Computed values

Within HSE06, corrected for spin-orbit coupling, orthorhombic Ba₂YInTe₅ (Cmc2₁) is found to have a theoretical least direct gap of 1.20 eV. Measurements on it find a band gap of 1.36 eV (powder, diffuse reflectance).
Within G0W0@r²SCAN, plus r²SCAN's shift by spin-orbit coupling, TlAsSe2 (P21/c) (on the r2SCAN+rVV10 structure) is found to have a theoretical least direct gap of 1.71 eV.
Within BEEF-vdW, orthorhombic Li₂GeO₃ (Cmc2₁) is found to have a theoretical least direct gap of 3.82 eV. Measurements on Li2GeO3 (Cmc21) find an optical gap of 6.0 eV.
Within G0W0@HSE06, orthorhombic Ba₂BiInS₅ (Cmc2₁) (geometry optimized at the r²SCAN+rVV10 level) is found to have a theoretical least direct gap of 3.24 eV.
tetragonal Ba₂TbNbO₆ (I4/m) was studied in r²SCAN+D3 (remark: 4f levels left out), where its theoretical least direct gap equals 3.64 eV.
Within HLE17, trigonal Bi₄GeTe₇ (P-3m1) (geometry optimized at the r²SCAN+rVV10 level) is found to have a theoretical least direct gap of 0.94 eV. Experimentally, it has a band gap of 0.21 eV (powder, temperature dependence of resistivity in the intrinsic region).
Within r²SCAN0, willemite-type Zn₂GeO₄ (using the r²SCAN-relaxed structure) is found to have a theoretical least direct gap of 5.14 eV. Experimentally, it has a band gap of 4.68 eV.
orthorhombic ZnSb (Pbca) was studied in LAK, where its theoretical least direct gap equals 0.60 eV.
Within HISS, alpha-NaSbS₂ (using the r²SCAN-relaxed structure) is found to have a theoretical least direct gap of 1.79 eV. In the lab, NaSbS2 (alloy, Fm-3m) shows a smallest direct gap of 2.0 eV (film, optical absorption).
monoclinic Tl₂SnS₃ (C2/m) (geometry optimized at the r²SCAN+rVV10 level) was studied in B3LYP, where its theoretical least direct gap equals 1.89 eV. Experimentally, it has a band gap of 1.44 eV (monoclinic).
Within HSE06+D3, rock-salt EuTe (Fm-3m) is found to have a theoretical least direct gap of 1.17 eV.
Within GGA-PBE, orthorhombic KCN (Pmmn) is found to have a theoretical least direct gap of 5.47 eV.